tetragonal AgBS2 [I-42d], -3% biaxial strain in the (001) plane, other dimensions held | DFT-PBEsol | calculated band gap 1.68 eV
MgGePAs [I212121] | DFT-r2SCAN | cell volume per atom 23.3 Å^3/atom
Ba4CaTe5 [I4/mmm], +1.6% biaxial strain in the (110) plane | PBE0 | cell volume per atom 42.8 Å^3/atom
orthorhombic GaInB2N4 [Amm2] | DFT-HSE06 | calculated min. direct gap 3.206 eV
tetragonal indium gallium aluminum phosphide InGa2AlP4 [P-42m], +0.5% biaxial strain in the (001) plane | DFT-r2SCAN | cell length a 5.589 angstrom | cell length c 5.554 angstrom | ρ_calc 3.877 g/cm³ | mean nearest-neighbor separation 2.399 angstrom | shortest In–X distance (X in the first shell) 2.516 angstrom | largest In–ligand distance in the first coordination shell 2.516 angstrom
trigonal silver aluminum selenide AgAlSe2 [P3m1], +1.5% uniaxial strain along [1-100], other dimensions held | GW (G0W0@HSE06) | calculated band gap 2.18 eV [measured: unstrained AgAlSe2 (I-42d): band gap = 2.55 eV]
CdZnSnO4 [Imma] | DFT-PBEsol | formation enthalpy -1.43 eV/atom
orthorhombic KRbBr2F2 [Cmcm], -1.5% biaxial strain in the (100) plane | DFT-PBEsol | cell volume per atom 24.5 Å^3/atom
rhombohedral Au3Na2KSbAs [R3m] | DFT-r2SCAN | mh* (harmonic average over directions) 0.161 m_0 | maximum zone-centre vibrational frequency of the computational cell 221.8 cm⁻¹ | KNa2Au3As2–KNa2Au3Sb2 mixing energy (R-3m endmembers as reference) 3.693 meV atom⁻¹
Fe4Co2Al3Si3 [Imm2] | DFT-PBEsol | calculated band gap 0.00 eV
rhombohedral Sc-Cu-Zn compound Sc2CuZn3 [R-3m] | PET-OMat-S (machine-learned potential) | Voigt–Reuss–Hill shear modulus 42.30 GPa | Hill-averaged Young's modulus 108.7 GPa | stiffness matrix element C11 139.7 GPa | stiffness matrix element C12 59.65 GPa | stiffness matrix element C13 50.40 GPa | stiffness matrix element C33 155.6 GPa
rhombohedral chromium lead sulfide CrPbS2 [R-3m] | DFT (LDA) | electronic DOS in a window of about ±0.2 eV centered on the Fermi energy 0.555 states/eV per atom | average electron speed at the Fermi level 3.680 10⁵ m/s | spin polarization ratio near the Fermi energy 79.99 % | maximum atom-resolved spin moment 2.773 Bohr magnetons